* K₂CuNbS₄ [#70], structure relaxed with r2SCAN+rVV10: G0W0 from PBE calculated band-gap energy 3.5 eV
* Pb2VO2(SeO3)2Cl [P21], on the r2SCAN structure: G0W0 from r2SCAN, plus r2SCAN's shift by spin-orbit coupling calculated band-gap energy 3.0 eV [expt.: Pb2VO2(SeO3)2Cl (monoclinic): band gap 2.41 eV]
* Lu₆RuO₁₂ [#148]: DFT-HSE06 calculated band-gap energy 0.5 eV
* ordered PbZr₀.₅Ti₀.₅O₃ [#99]: GW (G0W0 from r2SCAN) calculated band-gap energy 3.3 eV
* BiVO₂(SeO₃)₂ [#14], with r2SCAN cell and atomic positions: G0W0 from HSE06 calculated band-gap energy 4.2 eV
* monoclinic NiP₂, with r2SCAN cell and atomic positions: G0W0 from PBE calculated band-gap energy 0.6 eV [expt.: optical gap 0.73 eV (298 K)]
* Rb₂CaNpO₆ [#225]: DFT-HSE06 calculated band-gap energy 0.4 eV
* Y₇OsBr₁₂ [#148]: DFT-HSE06 calculated band-gap energy 0.1 eV
* BaRhSi [#129]: r2SCAN+rVV10 calculated band-gap energy 0.0 eV
* Cu₂HgGeSe₂S₂ [#42]: GW (G0W0 from HSE06) calculated band-gap energy 1.1 eV
* chalcopyrite CuGaS₂, with r2SCAN cell and atomic positions: G0W0 from HSE06 calculated band-gap energy 2.5 eV [expt.: band gap 2.43 eV (chalcopyrite)]
* CdSnₓGe₁₋ₓAs₂ (x = 0.65) [#122], disordered solid solution: DFT-HSE06 calculated band-gap energy 0.3 eV